First-principles data

GdNi4As2(100) surface (P4_2/mnm), 10.8 Å slab / DFT (PBEsol) / work function 4.62 eV
PtTe2 (P63mc), sheet, 3 layers / r²SCAN+rVV10 (remark: doubtful) / work function 4.42 eV; vs lab value: PtTe2 (1T, P-3m1): work function 4.65 eV (single crystal, (001) face, ultraviolet photoelectron spectroscopy)